Computed values

* Cu2AgNi [P-3m1, #164]: SCAN (remark: doubtful) highest spin moment of any atom 0.400 Bohr magnetons
* ordered Na0.5Li0.5MnO2 [P2, #3], -3% axial strain in the [001] direction: HSEsol highest spin moment of any atom 3.706 Bohr magnetons
* Rb2KNiF5 [P4/mbm]: r²SCAN highest spin moment of any atom 1.720 Bohr magnetons
* NiMnBa4O6 [Cc, #9]: r²SCAN highest spin moment of any atom 4.240 Bohr magnetons
* VSrKO3 [Cmce, #64]: r²SCAN highest spin moment of any atom 1.710 Bohr magnetons
* MnS [P63/mmc]: GGA-PBE highest spin moment of any atom 3.101 Bohr magnetons; vs measured: MnS (α, Fm-3m): ordered moment = 5 μB (for Mn, low temperature, neutron diffraction)
* VTiO4 [P-42_1m, #113]: HSE highest spin moment of any atom 0.787 Bohr magnetons
* MnTe [P63/mmc], +3.6% biaxial strain in the (0001) plane, other dimensions held: GGA-PBEsol highest spin moment of any atom 4.024 Bohr magnetons, avg. in-plane stress (+ = tension) 3.631 GPa; vs measured: unstrained MnTe (NiAs type, P63/mmc): ordered moment = 5 μB (for Mn)
* Tl2Ni2Si2O7 [Ama2]: PBE+U highest spin moment of any atom 1.810 Bohr magnetons
* gadolinium chloride [P6_3/m, #176]: DFT-LDA highest spin moment of any atom 6.934 Bohr magnetons
* Co2BO3F [Pnma]: PBE+U highest spin moment of any atom 2.760 Bohr magnetons
* ordered MnSe0.5Te0.5 [P2/m, #10]: GGA-PBE highest spin moment of any atom 4.064 Bohr magnetons
* ordered Cs1.5K0.5MnF6 [P-4m2, #115]: PBE+U highest spin moment of any atom 2.970 Bohr magnetons
* ordered Na0.5Li0.5Mn2O4 [Pmmn, #59]: r²SCAN highest spin moment of any atom 3.750 Bohr magnetons
* MgMn5S3Se3 [P3m1], on the lattice of MgCd5S3Se3: revPBE highest spin moment of any atom 4.713 Bohr magnetons
* cubic spinel cadmium chromite, (001)-layered antiferromagnetic order: PBEsol+U highest spin moment of any atom 2.922 Bohr magnetons
* Ni12Lu2AsP6 [Pm, #6]: GGA-PBE highest spin moment of any atom 0.000 Bohr magnetons
* Bi2Fe2Sr [Pm, #6]: GGA-PBE highest spin moment of any atom 2.700 Bohr magnetons
* Cr2B2C [Cmcm, #63]: GGA-PBE highest spin moment of any atom 1.070 Bohr magnetons
* MnZnTe2 [Cm, #8]: HSE highest spin moment of any atom 4.399 Bohr magnetons
* VTl2CS [P-6m2, #187], (10-10)-layered antiferromagnetic order: DFT-LDA (remark: doubtful) highest spin moment of any atom 0.000 Bohr magnetons
* In16Pt3Rh4Eu2 [Cmmm, #65]: PBE+U highest spin moment of any atom 6.730 Bohr magnetons
* NiCrIn2O6 [P2_1/c, #14]: PBE+U highest spin moment of any atom 2.240 Bohr magnetons
* RuPbO3 [Pm-3m, #221], pressure: 2.5 GPa: HSE highest spin moment of any atom 1.104 Bohr magnetons
* CuVCl2F [C2/m, #12], pressure: 3 GPa: optB88-vdW+U highest spin moment of any atom 2.651 Bohr magnetons
* NiCoK3O4 [Cmcm, #63]: r²SCAN highest spin moment of any atom 1.620 Bohr magnetons
* BaSrNiWO6 [F-43m], -0.8% uniaxial strain along [001]: r²SCAN highest spin moment of any atom 1.695 Bohr magnetons, total energy per atom referenced to zero strain 0.521 meV per atom, uniaxial stress (+ tensile, − compressive) -1.509 GPa
* CdCl2-type nickel chloride [R-3m, #166], -2% isotropic strain within the (0001) plane: DFT-LDA highest spin moment of any atom 1.398 Bohr magnetons, total energy per atom referenced to zero strain 6.424 meV per atom, avg. in-plane stress (+ = tension) -2.999 GPa; vs measured: unstrained NiCl2 (CdCl2 type, R-3m): ordered moment = 2.11 μB (for Ni)
* CrVO4-type iron vanadate: WC highest spin moment of any atom 3.769 Bohr magnetons; vs measured: FeVO4 (P-1): ordered moment = 4.51 μB (for Fe, the largest of three sites, along the ellipse's major axis, at 2 K, by neutron diffraction)
* V3LuSr2O8 [P4mm, #99]: PBE+U highest spin moment of any atom 1.870 Bohr magnetons
* Cu4V4NbP4 [I4/m, #87]: GGA-PBE highest spin moment of any atom 0.010 Bohr magnetons
* CdCl2-type nickel iodide: DFT-LDA (remark: not the ground state) highest spin moment of any atom 0.728 Bohr magnetons; vs measured: ordered moment = 1.6 μB (for Ni, 4.2 K, neutron diffraction)